Task: estimate the r²SCAN result for orthorhombic CsYZnSe3 (Cmcm).
Answer: mass per unit volume 4.75 g/cc, signed distance to the hull of all other phases (positive above) -32 meV per atom and crystal binding energy relative to isolated atoms 3.98 eV per atom
Experiment gives it a density of 4.864 g/cm³ (orthorhombic, 153 K, calculated from lattice parameters, X-ray).

Q: What does r2SCAN, quasi-harmonic to first order give for xenotime-type lutetium orthophosphate?
A: The r²SCAN orientation-averaged coefficient of linear thermal expansion at 300 K is 4.8 ppm/K, the r²SCAN mean coefficient of linear thermal expansion (CLTE) between 300 and 1000 K is 5.9 ppm/K, the r2SCAN Grüneisen parameter γ at 300 K is 0.93, the r2SCAN thermal pressure coefficient at 300 K is 2.22 MPa/K, the axial thermal expansivity along a at T = 300 K from r²SCAN is 4.6 ppm/K and the linear thermal expansion coefficient along the b axis at 300 K (r2SCAN) is 4.6 ppm/K.
When it is measured, the linear thermal expansion coefficient is 6.2 10⁻⁶/K (zircon, 293 to 1273 K, dilatometer) and the linear thermal expansion coefficient is 6 10⁻⁶/K (in the basal plane, 298 to 1273 K, high-temperature powder XRD).

Task: estimate the r²SCAN result for CaCu5-type lanthanum pentanickel.
Answer: highest magnetic moment on any atom 0.49 μ_B, magnetic polarization J 0.25 T, spin polarization ratio at the Fermi energy (absolute value) 56 % and ferromagnetic stabilization energy relative to the lowest competing magnetic order 27 meV per magnetic atom

Task: estimate the r2SCAN+U result for NiThF6 (R-3).
Answer: average volume per atom 11 A^3/atom

Task: estimate the r2SCAN, for the best-conducting or the mean polarisation result for Heusler Cu2ZrAl (Fm-3m).
Answer: photon energy at which the interband ε_2 reaches 1 for the best-conducting or the mean polarization 0.58 eV

Task: estimate the r²SCAN result for cubic LiHfAuZn (F-43m).
Answer: formation energy from the elements -0.4 eV per atom

Task: estimate the PBE result for hexagonal La3PdAl3Ge2 (P-62m).
Answer: formation energy from the elements -0.8 eV per atom

Q: What does r2SCAN+rVV10 with independent particles and HSE06's gap, at 589 nm give for NaSbO2 (C2/c)?
A: The Δn at 589 nm (for hν < direct E_g) is 0.285 and the index of refraction at λ = 589 nm (if hν is below the direct bandgap) is 2.19.